Simulation summary

Task: estimate the r2SCAN result for In3GaP2Sb2 (C2).
Answer: length of lattice vector a 13.54 Å, b-axis lattice constant 6.133 Å, cell length c 6.120 Å, density ρ 5.244 g/cm³, mean NN distance 2.528 Å and conventional unit-cell parameter β 116.3 °

Task: estimate the r2SCAN result for Rb2YScSe4 (P2/m) (under uniaxial strain of -1.2% in the [001] direction).
Answer: length of lattice vector a 7.168 Å, b-axis lattice constant 4.131 Å, cell length c 8.170 Å, density ρ 4.443 g/cm³, mean NN distance 2.934 Å and minimum distance from Sc to its nearest neighbors 2.763 Å

Task: estimate the r2SCAN result for L12 Pt3In ((111) in-plane biaxial strain of +0.8%).
Answer: length of lattice vector a 4.025 Å, density ρ 17.83 g/cm³, mean NN distance 2.831 Å, minimum distance from In to its nearest neighbors 2.831 Å, maximum first-shell bond length around indium 2.861 Å and strain along the (111) plane normal -0.782 %
Measurements on unstrained Pt3In (L1_2, Pm-3m) find a = 3.992 Å. Measurements on unstrained Pt3In (yixunite, Pm-3m) find a density of 18.33 g/cm³.

Task: estimate the r2SCAN result for TiGaSi (Cmcm) ((001) in-plane biaxial strain of +1.2%).
Answer: length of lattice vector a 3.689 Å, b-axis lattice constant 13.76 Å, cell length c 3.590 Å, density ρ 5.310 g/cm³, mean NN distance 2.548 Å and minimum distance from Ga to its nearest neighbors 2.575 Å

Q: What does r2SCAN give for CsCuC2 (P42/mmc) (under uniaxial strain of -0.75% in the [110] direction)?
A: The length of lattice vector a is 4.906 Å, the cell length c is 9.302 Å, the density ρ is 3.271 g/cm³, the mean NN distance is 1.939 Å, the minimum distance from Cs to its nearest neighbors is 3.431 Å and the maximum first-shell bond length around cesium is 3.443 Å.
Experiment gives unstrained CsCuC2 (P42/mmc) a = 4.941 Å (X-ray powder diffraction).

Task: estimate the r2SCAN result for Ru2NiAl3 (P-3m1) (+4.5% biaxial strain in the (0001) plane).
Answer: length of lattice vector a 4.353 Å, cell length c 4.976 Å, density ρ 6.952 g/cm³, mean NN distance 2.482 Å, minimum distance from Ni to its nearest neighbors 2.488 Å and maximum first-shell bond length around nickel 2.656 Å

Q: What does r2SCAN+rVV10 give for GeSc2Te4 (R3m)?
A: The length of lattice vector a is 4.081 Å, the cell length c is 43.07 Å, the density ρ is 5.397 g/cm³ and the mean NN distance is 2.842 Å.

Task: estimate the r2SCAN+D3(BJ) result for SrBi2O4 (C2/m) ((100) in-plane biaxial strain of +1.5%).
Answer: length of lattice vector a 19.16 Å, b-axis lattice constant 4.393 Å, cell length c 6.121 Å, density ρ 7.367 g/cm³, mean NN distance 2.121 Å and minimum distance from Bi to its nearest neighbors 2.008 Å
In experiments on SrBi2O4 (C2/m), a = 19.301, b = 4.356, c = 6.105 Å (X-ray powder diffraction, on the paper's own axes). In experiments on unstrained SrBi2O4 (C2/m), the density is 7.392 g/cm³ (from XRD lattice parameters).

Task: estimate the r2SCAN result for RhAsSe (P213).
Answer: length of lattice vector a 5.969 Å, density ρ 8.021 g/cm³, mean NN distance 2.442 Å, minimum distance from Se to its nearest neighbors 2.433 Å and maximum first-shell bond length around selenium 2.518 Å
In the lab, RhAsSe (pyrite-type derivative) shows a density of 8.16 g/cm³ (298 K, X-ray density).

Task: estimate the r2SCAN result for SbAsN6 (R3) (under uniaxial strain of +0.5% in the [11-20] direction).
Answer: length of lattice vector a 7.043 Å, cell length c 6.566 Å, density ρ 4.939 g/cm³, mean NN distance 1.579 Å, minimum distance from Sb to its nearest neighbors 2.160 Å and maximum first-shell bond length around antimony 2.164 Å

Q: What does r2SCAN give for Pd2AgAu (P2/m)?
A: The length of lattice vector a is 4.894 Å, the b-axis lattice constant is 2.832 Å, the cell length c is 4.920 Å, the density ρ is 13.38 g/cm³, the mean NN distance is 2.827 Å and the conventional unit-cell parameter β is 109.6 °.

Task: estimate the r2SCAN+rVV10 result for FeC2N2S2 (C2/m) (under uniaxial strain of -1.5% in the [100] direction) (remark: not the ground state).
Answer: length of lattice vector a 10.39 Å, b-axis lattice constant 3.704 Å, cell length c 6.146 Å, density ρ 2.499 g/cm³, mean NN distance 1.419 Å and minimum distance from S to its nearest neighbors 1.638 Å
As measured, FeC2N2S2 (C2/m) has a = 10.63, b = 3.742, c = 6.168 Å (10 K, neutron powder diffraction, on the paper's own axes).

Task: estimate the r2SCAN result for AgAlO2 (P63/mmc).
Answer: length of lattice vector a 2.879 Å, cell length c 12.25 Å, density ρ 6.298 g/cm³, mean NN distance 1.965 Å, minimum distance from O to its nearest neighbors 1.916 Å and maximum first-shell bond length around oxygen 2.110 Å
As measured, AgAlO2 (P63/mmc) has a = 2.896, c = 12.219 Å (structure determination).

Q: What does r2SCAN give for Al2Cu (C2/c)?
A: The length of lattice vector a is 4.631 Å, the b-axis lattice constant is 8.162 Å, the cell length c is 4.832 Å, the density ρ is 4.564 g/cm³, the mean NN distance is 2.664 Å and the conventional unit-cell parameter β is 110.6 °.
As measured, Al2Cu (θ, I4/mcm) has a density of 4.36 g/cm³.

Q: What does PBEsol give for CsNdO2 (R-3m) (under an applied pressure of 8 GPa)?
A: The length of lattice vector a is 3.520 Å, the cell length c is 19.64 Å, the density ρ is 7.308 g/cm³, the mean NN distance is 2.483 Å, the minimum distance from O to its nearest neighbors is 2.327 Å and the maximum first-shell bond length around oxygen is 2.327 Å.
Measurements on CsNdO2 (β-RbScO2 type, P-6m2) at ambient pressure find a density of 6.28 g/cm³ (powder).

Task: estimate the r2SCAN result for La4Au3Zn (P4/mmm) (under an applied pressure of 8 GPa).
Answer: length of lattice vector a 3.668 Å, cell length c 14.36 Å, density ρ 10.41 g/cm³, mean NN distance 3.143 Å and ⟨d⟩ from the Au site to its 14 NNs 3.375 Å

Task: estimate the rVV10 result for SbNTe (P21/c) ((001) in-plane biaxial strain of +2%).
Answer: length of lattice vector a 8.936 Å, b-axis lattice constant 4.889 Å, cell length c 9.836 Å, density ρ 4.115 g/cm³, mean NN distance 2.241 Å and minimum distance from Te to its nearest neighbors 2.808 Å

Task: estimate the r2SCAN result for LaNbO4 (lanthanum niobate) (Cmc21).
Answer: length of lattice vector a 3.947 Å, b-axis lattice constant 14.64 Å, cell length c 5.682 Å, density ρ 5.984 g/cm³ and mean NN distance 2.016 Å
In the lab, LaNbO4 (monoclinic, C2/c) shows a density of 5.906 g/cm³ (powder, X-ray density, XRD unit cell).

Q: What does r2SCAN give for InGaAl2N4 (P-42m) ((110) in-plane biaxial strain of +0.8%)?
A: The length of lattice vector a is 4.566 Å, the cell length c is 4.594 Å, the density ρ is 5.107 g/cm³, the mean NN distance is 1.949 Å, the minimum distance from Ga to its nearest neighbors is 1.981 Å and the maximum first-shell bond length around gallium is 1.985 Å.

Q: What does HSE06 give for In3GaSeS3 (Pm) ((001) in-plane biaxial strain of -1%)?
A: The length of lattice vector a is 5.026 Å, the b-axis lattice constant is 3.874 Å, the cell length c is 10.40 Å, the density ρ is 4.835 g/cm³, the mean NN distance is 2.472 Å and the minimum distance from Ga to its nearest neighbors is 2.332 Å.

Q: What does HSE06 give for hexagonal Al4SiC4?
A: The length of lattice vector a is 3.270 Å, the cell length c is 21.67 Å, the density ρ is 3.046 g/cm³, the mean NN distance is 1.935 Å, the minimum distance from Al to its nearest neighbors is 1.907 Å and the maximum first-shell bond length around aluminum is 2.143 Å.
When it is measured, a = 3.277, c = 21.676 Å (8H, X-ray diffraction) and the density is 3.03 g/cm³ (hexagonal).

Task: estimate the r2SCAN result for ordered Ga0.5Al0.5As (P3m1) ((0001) in-plane biaxial strain of +0.5%).
Answer: length of lattice vector a 4.020 Å, cell length c 6.577 Å, density ρ 4.449 g/cm³, mean NN distance 2.461 Å, minimum distance from Ga to its nearest neighbors 2.464 Å and maximum first-shell bond length around gallium 2.466 Å

Q: What does r2SCAN give for IrSnTe (P21/c)?
A: The length of lattice vector a is 6.701 Å, the b-axis lattice constant is 6.607 Å, the cell length c is 6.751 Å, the density ρ is 10.70 g/cm³, the mean NN distance is 2.639 Å and the conventional unit-cell parameter β is 114.4 °.

Task: estimate the r2SCAN result for V3Fe (Pm-3n).
Answer: length of lattice vector a 4.615 Å, density ρ 7.052 g/cm³, mean NN distance 2.375 Å, minimum distance from V to its nearest neighbors 2.307 Å and maximum first-shell bond length around vanadium 2.826 Å

Q: What does PBEsol give for NaHgBiF6 (P3)?
A: The length of lattice vector a is 6.071 Å, the cell length c is 3.676 Å, the density ρ is 7.735 g/cm³ and the mean NN distance is 2.333 Å.

Task: estimate the r2SCAN result for ordered In0.5Al0.5N (R-3m) ((0001) in-plane biaxial strain of +2.4%).
Answer: length of lattice vector a 3.150 Å, cell length c 15.15 Å, density ρ 6.497 g/cm³, mean NN distance 2.171 Å, minimum distance from In to its nearest neighbors 2.311 Å and maximum first-shell bond length around indium 2.311 Å

Q: What does r2SCAN give for Ba6SrCa2Zn3 (Cmm2) ((001) in-plane biaxial strain of +1.5%)?
A: The length of lattice vector a is 5.772 Å, the b-axis lattice constant is 17.36 Å, the cell length c is 10.82 Å, the density ρ is 3.640 g/cm³, the mean NN distance is 3.528 Å and the minimum distance from Ca to its nearest neighbors is 3.219 Å.

Q: What does r2SCAN give for SrCdO2 (P3121)?
A: The length of lattice vector a is 5.949 Å, the cell length c is 7.009 Å, the density ρ is 5.380 g/cm³ and the mean NN distance is 2.216 Å.

Task: estimate the r2SCAN result for TiMoSiC3 (P3m1).
Answer: length of lattice vector a 3.278 Å, cell length c 15.60 Å, density ρ 4.758 g/cm³ and mean NN distance 1.953 Å

Q: What does r2SCAN give for CaLaPt4 (F-43m)?
A: The length of lattice vector a is 7.740 Å, the density ρ is 13.74 g/cm³ and the mean NN distance is 2.887 Å.

Task: estimate the r2SCAN result for Al4NAs3 (Amm2).
Answer: length of lattice vector a 3.783 Å, b-axis lattice constant 7.604 Å, cell length c 10.66 Å, density ρ 3.754 g/cm³ and mean NN distance 2.189 Å

Task: estimate the r2SCAN result for NaCuHgSnSe4 (I-4).
Answer: length of lattice vector a 5.870 Å, cell length c 12.73 Å, density ρ 5.466 g/cm³ and mean NN distance 2.527 Å